crystal	space group	system	theory	remark	volume per atom [A^3/atom]	experiment
BaTiO3	P2_1/m	-	DFT (PBEsol)	-	19	BaTiO3 (R3m): volume 12.84 Å³/atom (diffraction)
MnFe3PtPd	Pmm2	-	DFT (LDA)	doubtful	12	-
CuCr4AlSe8	F-43m	-1% uniaxial strain along [110]	DFT (PBEsol)	-	20	-
LiS8	Cm	-	DFT (r2SCAN)	-	22	-
V3Fe2	P4/mmm	-	DFT (PBEsol)	-	12	-
MoCo7	P-6m2	-	optB86b-vdW	-	11	-
C5H8NO3PSe	P2_1/c	-	rVV10	-	11	-
Y2TiHf3Ir6	Immm	-	DFT (PBEsol)	-	17	-
LaAu4Ag	F-43m	-	DFT (PBEsol)	-	20	-
CsCuAs	C2/m	-	PET-OMAD-S (machine-learned potential)	-	30	-
Mg6GeO8	Fm-3m	biaxial ε_∥ = -0.8%, (001) plane	hybrid DFT (HSE06)	-	10	-
Au2Ag2Ga	C2/c	-	hybrid DFT (HSE06)	-	17	-
Au3NbS2Se2	Cmm2	-	vdW-DF-C09	-	26	-
CuNiAl12	R-3	-1.5% uniaxial strain along [11-20]	DFT (PBEsol)	-	15	-
HfTi2SnS8	P3m1	-	HSE06+D3	-	22	-
Ga2AlP3	Cm	+2% biaxial strain in the (010) plane	PET-OMAD-S (machine-learned potential)	-	21	-